DFT results

tetragonal VTaC2 in #123 by GGA-PBE -> density of states N(E) averaged over approximately EF ± 0.4 eV 0.519 states/eV per atom
monoclinic GeSi5N8 in #6, neutral N monovacancy (site 1 of 8), calculated in a cell of 28 atoms by GGA-PBEsol -> mean radial shift ⟨Δr⟩ of the defect's first neighbours (negative if inward) -0.088 Å, greatest distance moved by any host atom 0.205 Å
rhombohedral Sn2SeTe(11-20) in #166, 6.5-Å-thick slab by GGA-PBE (remark: doubtful: it includes the strain energy of another functional's geometry) -> γ_surf 0.4 J m⁻²
Si2CGe in P3m1, (11-20) surface, 5.1 Å film by DFT-LDA -> γ_surf 0.8 J m⁻²
monoclinic Sb3GaSe3STe2 in #8 by SevenNet-0 (machine-learned potential) (remark: doubtful: it includes the strain energy of another functional's geometry) -> E_f -0.2 eV atom⁻¹
Fe2CoNiAl4 in P4/mmm by GGA-PBE -> crystallographic density Dx 5.955 g/cm3, average distance from each atom to its closest neighbor 2.472 Å, average nearest-neighbor distance around Ni (CN = 8) 2.498 Å, average nearest-neighbor distance around Co (CN = 8) 2.464 Å
rhombohedral In2CTe(11-20) in #160, 3.9-Å-thick slab by GGA-PBEsol -> γ_surf 0.5 J m⁻²
rhombohedral ZrNbC2 in #166, neutral C self-interstitial, 28-atom host supercell, chemical potentials taken from the elemental phases by GGA-PBEsol -> E_form 4.1 eV
orthorhombic In2AlN3 in #36, neutral H at an interstitial site, calculated in a cell of 24 atoms by GGA-PBE -> greatest distance moved by any host atom 0.202 Å
Ba2SnS4 in P21/c, As substituting for S (site 1 of 4), 1 in 16 by GGA-PBE -> total spin moment ms of the cell 1 Bohr magnetons, maximum atom-resolved spin moment 0.321 Bohr magnetons
trigonal Cd2HgSeTe2(11-20) in #156, 6.8-Å-thick slab by HSE06 hybrid DFT -> EA 4.0 eV
orthorhombic SiSn in #25, As incorporated on the Sn sublattice (site 3 of 4), with 25% arsenic by HSE06 hybrid DFT (remark: doubtful) -> total spin moment ms of the cell 0.111 Bohr magnetons, maximum atom-resolved spin moment 0.021 Bohr magnetons
defect chalcopyrite cadmium aluminum selenide by LAK -> computed band gap Eg 2.8 eV; vs lab value: band gap = 2.95 eV (single crystal, 295 K, transmittance and reflectance)
orthorhombic nickel monosilicide(010) in #59, 8.1-Å-thick slab by r²SCAN+rVV10 -> E_vac − EF 5.0 eV; vs lab value: NiSi (Pnma): work function = 4.84 eV (approximate value)
rhombohedral AgCuAl2(11-20) in #160, 7.2-Å-thick slab by vdW-DF -> density of states N(E) averaged over approximately EF ± 0.2 eV 0.315 states/eV per atom
LiI in Fm-3m, (110) surface, 6.4 Å film by r2SCAN meta-GGA -> EA 2.0 eV; vs lab value: LiI (Fm-3m): electron affinity = 1.4 eV
monoclinic SnGe4Se2Te3 in #8 by PET-MAD-S 1.6 (machine-learned potential) (remark: without LO-TO splitting) -> top zone-centre optical mode 193 1/cm
cotunnite-type CaH2 in Pnma, (010) surface, 5.3 Å film by GGA-PBE -> EA 0.9 eV
orthorhombic Pt10HgPbSi2 in #47, neutral Si monovacancy, 28-atom host supercell, chemical potentials taken from the elemental phases by GGA-PBE (remark: doubtful: it includes the strain energy of another functional's geometry) -> E_form 3.7 eV
monoclinic YLu3O3S3 in #6 by GGA-PBEsol -> electron effective mass m* 0.70 mₑ
tetragonal dizirconium silicide(101) in #140, 10.3-Å-thick slab by GGA-PBE -> E_vac − EF 3.3 eV
tetragonal MoGeSi(110) in #107, 9.2-Å-thick slab by GGA-PBEsol -> average distance from each atom to its closest neighbor 2.554 Å, extent of the slab's atomic coordinates along the surface normal 7.086 Å, closest atom–atom distance 2.502 Å
GaAlB2N4 in P3m1, (11-20) surface, 5.7 Å film by GGA-PBEsol -> γ_surf 0.6 J m⁻²
Pt2Mo-type VNi2 in Immm, (010) surface, 5.3 Å film by GGA-PBE -> average distance from each atom to its closest neighbor 2.491 Å, extent of the slab's atomic coordinates along the surface normal 3.519 Å, closest atom–atom distance 2.473 Å
ZrSiN2O in Cm by GGA-PBEsol -> E_f -1.8 eV atom⁻¹
orthorhombic NiCo3Si8 in #65, neutral Si self-interstitial, calculated in a cell of 24 atoms by GGA-PBEsol -> greatest distance moved by any host atom 1.924 Å
Al4PAs2Sb in Pmm2, Se substituting for P, 1 in 4 by revPBE (remark: doubtful: it includes the strain energy of another functional's geometry) -> substitutional energy 0.9 eV
rhombohedral CdMgSSe in #160, neutral S antisite on the Se site, calculated in a cell of 28 atoms by PBE0@PBE -> computed widest band gap in the vicinity of the Fermi level 3.207 eV, computed ε(lowest unoccupied) − ε(highest occupied) 3.207 eV
monoclinic SnSi4Ge5 in #8, neutral Ge monovacancy (site 5 of 5), 30-atom host supercell, chemical potentials taken from the elemental phases by GGA-PBE -> E_form 1.9 eV
trigonal In3Al3N4P2 in #156, neutral In antisite on the Al site (next to 3 N and 1 P), 36-atom host supercell, chemical potentials taken from the elemental phases by PET-OMat-S (machine-learned potential) -> E_form 1.0 eV
ilmenite-type lithium metaarsenate, Cl incorporated on the O sublattice, substituted fraction x = 1/24 by HSE06@PBE (remark: doubtful: the cells may differ in a second way, such as a distortion that only some of them made, so their differences needn't come from the stated change) -> computed widest band gap in the vicinity of the Fermi level 2.895 eV, computed ε(lowest unoccupied) − ε(highest occupied) 1.277 eV
wurtzite aluminum antimonide(10-10) in #186, 3.8-Å-thick slab by PBE0@PBE -> valence band maximum below the vacuum level 5.9 eV; vs lab value: AlSb (F-43m): ionisation energy = 5.2 eV